ordered Hf0.25Zr0.25Ti0.5O2 [Pm, no. 6] was studied in GGA-PBEsol, where its E_form equals -3.34 eV per atom.

TiW2NbSi4 [Pmm2] was studied in PET-MAD-S 1.6 (machine-learned potential) (remark: doubtful: it relaxed to a cell whose proportions differ from the given one's by over 8%), where its E_form equals -0.23 eV per atom.

Ta3FeS6 [P6322, no. 182] (FM spin arrangement) was studied in GGA-PBE, where its E_form equals -1.00 eV per atom.

Zr4AlCd [P-6m2, no. 187] was studied in GGA-PBE (remark: doubtful: it includes the strain energy of another functional's geometry), where its E_form equals -0.19 eV per atom.

Na4MnN2S [P4/mmm, no. 123] was studied in MACE-MPA-0 (machine-learned potential), where its E_form equals -0.29 eV per atom.

willemite-II Si3N4 was studied in MACE-MPA-0 (machine-learned potential), where its E_form equals -1.05 eV per atom. In the lab, Si3N4 (P63) shows a formation enthalpy of -828 kJ/mol, or -1.226 eV/atom (powder, 298.15 K, fluorine combustion calorimetry).

HgZn2S2Se [P3m1, no. 156] was studied in PBE+D3(BJ) (remark: doubtful: it includes the strain energy of another functional's geometry), where its E_form equals -0.55 eV per atom.

Hf2TiO6 [P-3m1, no. 164] was studied in GGA-PBEsol, where its E_form equals -3.27 eV per atom.

Within GGA-PBE, Fe4Pd7Cu17 [P4/mmm, no. 123] is found to have an E_form of -0.06 eV per atom.

EuCa9Zn5As10 [Cm] was studied in PBE+U, where its E_form equals -0.98 eV per atom.

Within LDA, CaPbCl4 [P4/nmm, no. 129] (remark: doubtful: it includes the strain energy of another functional's geometry) is found to have an E_form of -1.74 eV per atom.

CdTaVO6 [P-1, no. 2] (P-1-type order, 67% pairs of dissimilar atoms) was studied in GGA-PBE (remark: doubtful: it includes the strain energy of another functional's geometry), where its E_form equals -2.26 eV per atom.

Within GGA-PBE, Hf5Nb [Pmm2, no. 25] (remark: doubtful: it includes the strain energy of another functional's geometry) is found to have an E_form of 0.09 eV per atom.

CaCdBr4 [C2/m, no. 12] was studied in LDA (remark: doubtful: it includes the strain energy of another functional's geometry), where its E_form equals -1.72 eV per atom.

Within PET-OMat-S (machine-learned potential), Cu2ZnTiS4 [I-4, no. 82] is found to have an E_form of -0.75 eV per atom.

ordered PtNiGe0.5Si1.5 [Pm, no. 6] was studied in PET-OMat-S (machine-learned potential), where its E_form equals -0.52 eV per atom.

Within GGA-PBE, IrCo2NiAl4 [Pmm2, no. 25] (remark: doubtful: it includes the strain energy of another functional's geometry) is found to have an E_form of -0.65 eV per atom.

SrCu2O2 [I41/amd, no. 141] was studied in revPBE (remark: doubtful: it includes the strain energy of another functional's geometry), where its E_form equals -1.28 eV per atom.

Ca3In2As4 [Pnnm, no. 58] was studied in GGA-PBEsol, where its E_form equals -0.83 eV per atom.

NbWCo4 [F-43m, no. 216] was studied in GGA-PBEsol, where its E_form equals -0.10 eV per atom.

Within LAK, Pb2CaTa3O9 [P4/mmm] (remark: doubtful: it includes the strain energy of another functional's geometry) is found to have an E_form of -2.57 eV per atom.

Within GGA-PBEsol, wurtzite BP is found to have an E_form of -0.43 eV per atom. In the lab, BP (phase not stated) shows a formation enthalpy of -27.6 kcal/mol (298 K, crystalline, fluorine bomb calorimetry).

Within LDA, Ta3Co3GeSi2 [P-6, no. 174] is found to have an E_form of -0.61 eV per atom.

Within PBE+U, GdPt2Si [Pnma] is found to have an E_form of -1.11 eV per atom.

CoAgMgSb [Pmn21, no. 31] was studied in MACE-MPA-0 (machine-learned potential), where its E_form equals 0.01 eV per atom.

Within PBE+U, Mn2TlIn3O8 [R3m] is found to have an E_form of -1.83 eV per atom.

Within rev-vdW-DF2, LiP2VSe6 [C2, no. 5] is found to have an E_form of -0.44 eV per atom.

Within PET-MAD-S 1.6 (machine-learned potential), rock-salt PbSe is found to have an E_form of -0.69 eV per atom. Experiment gives it a formation enthalpy of -103.2 kJ/mol (clausthalite, 298 K).

Fe2RuPd [P4/mmm, no. 123] was studied in GGA-PBEsol (remark: not the ground state; doubtful: it includes the strain energy of another functional's geometry), where its E_form equals 0.10 eV per atom.

MnCoNi2 [Pmmm, no. 47] was studied in WC (remark: doubtful: it includes the strain energy of another functional's geometry), where its E_form equals 0.00 eV per atom.

Sn6S3Se2Te [P4/mmm, no. 123] was studied in SevenNet-l3i5 (machine-learned potential), where its E_form equals -0.36 eV per atom.

Within GGA-PBE, HfVO4 [P-4m2, no. 115] is found to have an E_form of -2.67 eV per atom.